Calculated properties

[r²SCANh] Fr2MoAgBr6 (Fm-3m): largest spin moment on one atom = 2.447 μB
[PBEsol] LaAgSb2 (P4/nmm, no. 129) (remark: without LO-TO splitting): highest zone-center phonon = 160 cm⁻¹; vs expt.: highest zone-centre phonon 151 cm⁻¹ (single crystal, 295 K, Raman)
[HSE06] CdGa2O4 (P-42m), +1.2% biaxial strain in the (001) plane: theoretical band gap = 3.11 eV; vs expt.: unstrained CdGa2O4 (Fd-3m): band gap 3.5 eV (powder, diffuse reflectance)
[r²SCAN+D4] K4Na2Li2TeSe3 (Fmm2, no. 42) (remark: doubtful: it includes the strain energy of another functional's geometry): energy of mixing from K2NaLiTe2 and K2NaLiSe2 in the P-4m2 structure = 9.806 meV/atom
[PBEsol] SrPbP (P4/nmm, no. 129): volume = 29.1 Å³ per atom
[GW (G0W0 from HSE06)] Ga2BP3 (P3m1), +2.4% uniaxial strain along [0001] (remark: doubtful: the k-points may have missed a band edge, or a crossing of bands): theoretical band gap = 1.75 eV
[PET-OMat-S (machine-learned potential)] CsInTe2 (I-4m2, no. 119): formation energy = -0.71 eV per atom
[HSE06] Mg4LaAg (P4/mmm, no. 123) (remark: without LO-TO splitting): highest zone-center phonon = 240 cm⁻¹
[LDA+U] SrLi2O2 (I41/amd): elastic constant C13 = 57.70 GPa, elastic constant C33 = 194.9 GPa, elastic constant C44 = 41.24 GPa, Poisson's ratio (Hill average) = 0.271, longitudinal speed of sound in a polycrystal = 6.291 km/s, transverse speed of sound in a polycrystal = 3.528 km/s
[HISS] TaIrTiAl (F-43m, no. 216) (remark: not the ground state): volume = 15.5 Å³ per atom
[revTPSS] CaTlSbBr2Cl4 (C2, no. 5), uniaxial strain ε = +3% along [001]: theoretical smallest direct gap = 3.264 eV
[r2SCAN] In2TeMoO8 (Cmmm): volume = 12.3 Å³ per atom
[PBEsol] CrB-type ScSi, uniaxial strain ε = -1% along [010]: density of states within about 0.2 eV of the Fermi level = 0.517 states/eV per atom, mean Fermi velocity = 4.323 10⁵ m/s, energy relative to the unstrained cell = 1.353 meV/atom, uniaxial stress, positive in tension = -2.510 GPa
[HSE06] LaRu2Si2N (I4/mmm, no. 139), uniaxial strain ε = -1.5% along [110] (remark: without LO-TO splitting): highest zone-center phonon = 976 cm⁻¹
[rSCAN] B6C (R-3m, no. 166): density of states within about 0.4 eV of the Fermi level = 0.138 states/eV per atom
[HSE06] LaIrGe2Sn (I4mm, no. 107): bulk modulus = 108 GPa
[PBEsol] NaInRuH6 (P312, no. 149): bulk modulus = 42 GPa
[r2SCAN] InBNAs (R3m, no. 160): volume = 14.9 Å³ per atom
[optB88-vdW] Li3LaAs2 (P-3m1, no. 164): lowest optical phonon at the zone centre (negative if imaginary) = 109.0 cm⁻¹
[r²SCAN+D3(BJ)] PtSSe (R-3m, no. 166) (remark: without LO-TO splitting): highest zone-center phonon = 336 cm⁻¹
[HSE06] Nb4B2SnO (P-6m2, no. 187): theoretical band gap = 0.00 eV
[PBEsol] Co4NiPd3Si4 (I-42m, no. 121): density of states within about 0.4 eV of the Fermi level = 1.008 states/eV per atom, spin polarisation near the Fermi level = -35.18 %, largest spin moment on one atom = 0.417 μB
[PBEsol] Ba2GaVO6 (Fm-3m) (remark: doubtful: two programs disagree under PBEsol): static dielectric constant = 79.3
[LDA] V2In (I4/mmm, no. 139): density of states within about 0.2 eV of the Fermi level = 0.694 states/eV per atom, mean Fermi velocity = 3.515 10⁵ m/s